Computed values

In experiments on unstrained Mo (Im-3m), the volume is 15.58 Å³/atom (diffraction).
Q: What does DFT (r2SCAN) give for Mo (space group Im-3m) (+1.5% uniaxial strain along [001])?
A: The volume is 15.8 Å3/atom.